Computed values

wurtzite beryllium oxide (P6_3mc) (uniaxial strain ε = +1% along [11-20]) was studied in GGA-PBE, where its volume equals 7.1 Å³/atom. When unstrained BeO (P63mc) is measured, the volume is 6.90 Å³/atom (diffraction).